Simulation summary

Crystal  Symmetry  System  Theory  Remark  V/N [Å^3/atom]  experimental value
V3NbAl2N2  P3m1  (11-20) biaxial strain, ε = +3%  DFT-r2SCAN  -  12.6  -
Hf4C3S  Cmmm  -  DFT-r2SCAN  -  13.6  -
InGa3Al4P8  R3m  -  GFN1-xTB (tight binding)  -  22.3  -
Mo4GaC2P  P-6m2  -  PET-OMat-S (machine-learned potential)  -  13.1  -
rock-salt mercury(II) sulfide  -  -  DFT-r2SCAN  -  21.0  HgS (F-43m): volume = 25.05 Å³/atom (diffraction)
HgZnSSe  R3m  (0001) biaxial strain, ε = -1.5%  Stillinger-Weber (force field)  -  23.4  -
CaGeS2O8  R-3m  -  DFT (LDA)  -  11.2  -
InAl2GaAs2P2  Cm  -  DFT-PBEsol  -  22.8  -
Ta3W2Mo3  Pmmm  -  DFT-r2SCAN  -  16.5  -
bcc elemental tin  -  -  MACE-MPA-0 (machine-learned potential)  -  27.3  Sn (I41/amd): volume = 27.05 Å³/atom (diffraction)
CuInSn  F-43m  +2% uniaxial strain along [100]  DFT-r2SCAN  -  21.5  -
Li2GeO3 (lithium metagermanate)  Cmc21  -  SevenNet-0+D3(BJ) (machine-learned potential)  -  10.7  volume = 10.66 Å³/atom (diffraction)
Fe7Ni9  I4/mmm  -  SevenNet-0 (machine-learned potential)  not the ground state; doubtful: it relaxed to a cell whose proportions differ from the given one's by over 8%  11.2  -
H4Pb2CuO4I2  P4mm  -  SevenNet-l3i5 (machine-learned potential)  -  18.3  -
NbSeS  R-3m  -  rev-vdW-DF2  -  20.6  -
C2H6Hg  P21/c  -  PET-MAD-S 1.6+D3(BJ) (machine-learned potential)  -  10.6  -
CaK2Se2  P-3m1  +1.6% biaxial strain in the (10-10) plane  DFT (LDA)  -  29.5  -
SNF3  Pnma  -  r²SCAN+D3(BJ)  doubtful: two programs disagree under rev-vdW-DF2  14.2  -
Ce2GaAl4Si  Amm2  -  optB86b-vdW  -  19.7  -
AlGa4Sb3As2  R3m  -  PET-OMat-S (machine-learned potential)  -  27.6  -
BaZrN2  R-3m  -0.8% biaxial strain in the (10-10) plane  DFT-r2SCAN  -  15.7  -
Fe3Co2Sn3  R3m  at 3 GPa  PET-OMat-S (machine-learned potential)  -  14.3  -
SnGe6Se3S2Te2  Imm2  at 1 GPa  DFT-r2SCAN  -  24.1  -
MgAu2Ga  Fm-3m  -  DFT-HSE06  -  17.1  MgAu2Ga (P63/mmc): volume = 17.91 Å³/atom (297 K, diffraction)